Computed values

Calculations on KHgCO3F (space group P-6m2) with DFT (r2SCAN) yield a volume of 15 Å^3/atom.

With DFT (PBE), we obtain for Zr3Ag4Ge2 (space group P-62m) (-2% biaxial strain parallel to (0001)) a volume of 19 Å^3/atom.

Calculations on SnSi4Ge5 (space group I-4m2) (+1.5% biaxial strain in the (001) plane) with DFT (r2SCAN) yield a volume of 23 Å^3/atom.

Calculations on PbFCl-type SrFCl with SCAN yield a volume of 20 Å^3/atom. As measured, it has a volume of 19.74 Å³/atom (diffraction).

Calculations on tetragonal WSi2 (space group I4/mmm) with DFT (PBE) yield a volume of 14 Å^3/atom. As measured, it has a volume of 13.48 Å³/atom (diffraction).

Calculations on SrCaTi2O6 (space group Cmmm) (-1% biaxial strain in the (001) plane) with rigid-ion Morse (force field) yield a volume of 12 Å^3/atom.

With PBE+U, we obtain for Gd6WO12 (space group R-3) a volume of 15 Å^3/atom.

With PET-OMat-S (machine-learned potential), we obtain for Ag2InGaTe4 (space group Fmm2) a volume of 33 Å^3/atom.

With DFT (PBEsol), we obtain for ordered InTe0.5S0.5 (space group Ima2) (-2.4% biaxial strain parallel to (001)) a volume of 27 Å^3/atom.

With PET-OMat-S (machine-learned potential), we obtain for Sc2Ga3AlN6 (space group P3m1) a volume of 10 Å^3/atom.

Calculations on CV2 (space group P-3m1) with DFT (r2SCAN) yield a volume of 11 Å^3/atom. In experiments on CV2 (Pbcn), the volume is 10.99 Å³/atom (diffraction).

Calculations on ordered ZnS0.5Se0.5 (space group P3m1) (uniaxial [11-20] strain of -1%) with SevenNet-0 (machine-learned potential) yield a volume of 22 Å^3/atom.

With DFT (PBEsol), we obtain for ordered Hf0.4Zr0.6O2 (space group R-3m) (+3% biaxial strain parallel to (0001)) a volume of 11 Å^3/atom.

With DFT (PBE), we obtain for Ga2GeSiO7 (space group Cm) a volume of 11 Å^3/atom.

Calculations on ordered Na0.75Rb0.25F (space group Imma) (ordering with Imma symmetry, 50% of pairs unlike) with PBE+D3 yield a volume of 17 Å^3/atom.

With DFT (LDA), we obtain for CsCl-type TiRu (uniaxial [001] strain of +1%) a volume of 14 Å^3/atom. In the lab, unstrained TiRu (Pm-3m) shows a volume of 14.47 Å³/atom (diffraction).

Calculations on Ag5FCl4 (space group I4/mmm) (+1% biaxial strain parallel to (100)) with PET-OMAD-S (machine-learned potential) yield a volume of 20 Å^3/atom.

Calculations on InGa4AlP6 (space group Cm) (+0.5% biaxial strain parallel to (100)) with GFN1-xTB (tight binding) yield a volume of 23 Å^3/atom.

With DFT (PBEsol), we obtain for Lu2CH2 (space group I-4m2) a volume of 19 Å^3/atom.

Calculations on B2AsSb (space group P3m1) (-2.4% biaxial strain parallel to (0001)) with DFT (PBE) yield a volume of 15 Å^3/atom.

With PET-OMAD-S+D3(BJ) (machine-learned potential), we obtain for PbSrTi2O6 (space group P4mm) (uniaxial [110] strain of -1.5%) a volume of 12 Å^3/atom.

Calculations on SiGe (space group P63/mmc) with DFT (PBE) yield a volume of 18 Å^3/atom.

Calculations on InAlPAs (space group Pmm2) (at 0.5 GPa) with DFT (PBE) yield a volume of 25 Å^3/atom.

With DFT (PBE), we obtain for Ca4PBiO (space group I4mm) a volume of 25 Å^3/atom.

Calculations on In5N2P2As (space group I-4m2) (+1% biaxial strain in the (001) plane) with PET-OMAD-S (machine-learned potential) yield a volume of 22 Å^3/atom.

With DFT (PBE), we obtain for BaSrTiPbO6 (space group Pmm2) (+1.6% biaxial strain parallel to (001)) a volume of 15 Å^3/atom.

With CHGNet 0.3.0 (machine-learned potential), we obtain for Pt3Al (space group Pm-3m) a volume of 15 Å^3/atom.

With DFT (PBEsol), we obtain for BWO (Bi2WO6) (space group Aea2) a volume of 14 Å^3/atom. In the lab, Bi2WO6 (Pca21) shows a volume of 13.53 Å³/atom (296 K, diffraction).

With PBE+D3(BJ)-ATM, we obtain for GaN (space group P63/mmc) a volume of 11 Å^3/atom. When GaN (P63mc) is measured, the volume is 11.52 Å³/atom (diffraction).

With RPBE, we obtain for aluminum nitride (AlN) (space group P-6m2) a volume of 9 Å^3/atom. As measured, AlN (P63mc) has a volume of 10.43 Å³/atom (diffraction).

With DFT (PBEsol), we obtain for β-Si3N4 (space group P63/m) (started as P63/m) a volume of 10 Å^3/atom. As measured, Si3N4 (P63/m) has a volume of 10.39 Å³/atom (200 K, diffraction).

With DFT (PBEsol), we obtain for ordered Ga0.6Al0.4Sb (space group R3m) (uniaxial [1-100] strain of -1.5%) a volume of 29 Å^3/atom.